Computed values

Within PET-OMAD-S (machine-learned potential), RbW$_2$O$_6$ [Fm-3m, No. 225] is found to have a volume of 13.0 Å³ per atom.
V2SeS [C2/m] was studied in PET-MAD-S 1.6 (machine-learned potential), where its volume equals 14.5 Å³ per atom.
Within PBEsol, SrZrRu$_6$Si$_4$ [P6/mmm, No. 191] (at 4 GPa) is found to have a volume of 15.4 Å³ per atom.
Within PBE, CoCuAl [P3m1] is found to have a volume of 12.5 Å³ per atom.
WC-type VN [P-6m2, No. 187] was studied in PW91, where its volume equals 8.7 Å³ per atom. As measured, VN (Fm-3m) has a volume of 8.82 Å³/atom (293 K, diffraction).
Within Stillinger-Weber (force field), Cd$_4$S$_3$Se [P3m1, No. 156] is found to have a volume of 25.5 Å³ per atom.
PdPb$_2$ [I4/mcm, No. 140] (-1% biaxial strain in the (001) plane) was studied in optB86b-vdW, where its volume equals 23.2 Å³ per atom. Measurements on unstrained PdPb2 (I4/mcm) find a volume of 22.95 Å³/atom (diffraction).
Within MACE-MPA-0 (machine-learned potential), Hf2ZrSiO8 [Pmm2] is found to have a volume of 11.0 Å³ per atom.
Within LDA, GeSi$_2$N$_4$ [P2$_1$/m, No. 11] is found to have a volume of 11.0 Å³ per atom.
Within PET-OMat-S (machine-learned potential), Fe$_7$Co [Im-3m, No. 229] is found to have a volume of 11.5 Å³ per atom.
Within PBEsol, A15 V$_3$Co is found to have a volume of 12.1 Å³ per atom.
Within PET-OMat-S (machine-learned potential), ZrCo$_3$Si$_4$ [Pmm2, No. 25] is found to have a volume of 13.0 Å³ per atom.
fcc Ti (-1.5% biaxial strain in the (110) plane) was studied in PBEsol, where its volume equals 16.3 Å³ per atom. Experimentally, unstrained Ti (P63/mmc) has a volume of 17.66 Å³/atom (diffraction).
LiTlIn2C2 [P-6m2] was studied in PET-MAD-S 1.6 (machine-learned potential), where its volume equals 18.4 Å³ per atom.
BeNi [Pm-3m, No. 221] was studied in PBEsol, where its volume equals 8.6 Å³ per atom.
Na$_3$As [Fm-3m, No. 225] (-1.5% uniaxial strain along [110]) was studied in SevenNet-0+D3(BJ) (machine-learned potential), where its volume equals 21.4 Å³ per atom. In the lab, unstrained Na3As (P63/mmc) shows a volume of 25.17 Å³/atom (diffraction).